First-principles data

When ordered PdSe₀.₇₅S₁.₂₅ [P3m1, No. 156] is calculated with r2SCAN+D3(BJ), the volume per atom is 18.2 Å3/atom.
We ran r2SCAN+D3(BJ) on Hf3S2Se3Te [P3m1] (-2.4% biaxial strain in the (0001) plane, other dimensions held) and found that its mean distance to the closest neighbouring atom is 2.616 angstrom, its minimum distance from S to its nearest neighbors is 2.531 angstrom and its longest center-to-vertex distance in the S coordination polyhedron is 2.535 angstrom.
When Ba₄Ga₃Si₅ [P3m1, No. 156] is calculated with HSE06, the calculated VBM–CBM gap is 0.00 eV.
We ran PET-OMat-S (machine-learned potential) on Zr₂VGa₃ [R3̄m, No. 166] and found that its elastic tensor component C44 is 73.72 GPa, its Poisson's ratio from the Hill-averaged bulk and shear moduli is 0.265, its polycrystalline longitudinal sound velocity is 5.207 km/s, its aggregate shear-wave velocity VS is 2.946 km/s and its Debye temperature from elastic constants is 377.1 K.
We ran SevenNet-l3i5 (machine-learned potential) on Sr₂OsGa [R3m, No. 160] and found that its ΔEf is -0.08 eV per atom.
When YAl₃N₄ [Pmm2, No. 25] is calculated with SevenNet-0 (machine-learned potential), the ΔEf is -1.32 eV per atom.
In experiments on unstrained GaN (P63mc), the volume is 11.52 Å³/atom (diffraction). We ran PET-OMat-S (machine-learned potential) on zinc-blende GaN [F-43m] (+0.75% uniaxial strain along [111]) and found that its volume per atom is 11.8 Å3/atom.
We ran MACE-MPA-0 (machine-learned potential) on MoRu2Ni [P4/mmm] and found that its lowest q = 0 optical phonon frequency ν_opt (minus sign if imaginary) is 92.85 cm⁻¹.
When Zr2Sn [I4/mmm] is calculated with r2SCAN, the ΔEf is -0.47 eV per atom.
When ordered Ta₀.₅Nb₀.₅CoSi₀.₅Ge₀.₅ [I4̄, No. 82] is calculated with HLE17 (remark: doubtful), the hole effective mass (harmonic mean over directions) is 0.534 m₀.
We ran PBEsol on TiAg2 [Cmmm] and found that its density is 8.695 g/cm³, its mean distance to the closest neighbouring atom is 2.819 angstrom, its unit cell dimension a is 4.078 angstrom, its lattice parameter b is 12.22 angstrom, its lattice constant c is 4.041 angstrom and its mean distance between the silver site and the 12 closest atoms is 2.878 angstrom.
When VCrO₂ [R3̄m, No. 166] is calculated with r2SCAN (remark: not the ground state; doubtful: it relaxed to a cell whose proportions differ from the given one's by over 8%), the ΔEf is -1.91 eV per atom.
We ran MACE-MPA-0 (machine-learned potential) on Ba₂CaNbSe₆ [C2/m, No. 12] (remark: doubtful: it relaxed to a cell whose proportions differ from the given one's by over 8%; without LO-TO splitting) and found that its maximum zone-center phonon frequency (no LO-TO splitting) is 211 cm⁻¹.
When Ba₂SrRuS₆ [R3̄, No. 148] is calculated with MACE-MPA-0 (machine-learned potential) (remark: not the ground state), the elastic tensor component C11 is 76.24 GPa, the elastic tensor component C12 is 50.72 GPa, the elastic tensor component C13 is 28.33 GPa, the elastic tensor component C33 is 52.11 GPa and the elastic tensor component C44 is 8.11 GPa.
When HgCu₃S₃Te [R3m, No. 160] is calculated with HSE06, the calculated VBM–CBM gap is 0.00 eV.
When SnHgS2 [P3m1] is calculated with MACE-MPA-0 (machine-learned potential) (remark: doubtful: it relaxed to a cell whose proportions differ from the given one's by over 8%), the elastic tensor component C11 is 57.55 GPa, the elastic tensor component C12 is 19.13 GPa, the elastic tensor component C13 is 0.32 GPa, the elastic tensor component C33 is 0.99 GPa and the elastic tensor component C44 is 0.00 GPa.